Calculated properties

Compound, expt., Theory, Volume per atom [Å³/atom]
fcc Co, volume 11.13 Å³/atom (diffraction), DFT-PBEsol, 10.4